crystal; symmetry; system; theory; result; observed
LaRu2Cd2B; P4/mmm; -; DFT (PBEsol); "elastic stiffness constant C33 190.8 GPa; elastic stiffness constant C44 55.26 GPa; isotropic Poisson ratio (VRH) 0.297; longitudinal sound velocity vl (polycrystalline) 4.973 km/s; polycrystalline shear wave velocity 2.670 km/s; elastic-constant Debye temperature TD 339.2 K"; -
VW2CN2; P3m1; -; PET-OMat-S (machine-learned potential); bulk modulus B0 341 GPa; -
B2 CoFe; Pm-3m; -; DFT (PBEsol); formation energy 0.0 eV atom⁻¹; -
epsilon-TiH2; -; +0.5% biaxial strain in the (110) plane; PET-OMat-S (machine-learned potential); mean atomic volume 7 Å3/atom; unstrained TiH2 (I4/mmm): volume = 7.25 Å³/atom (diffraction)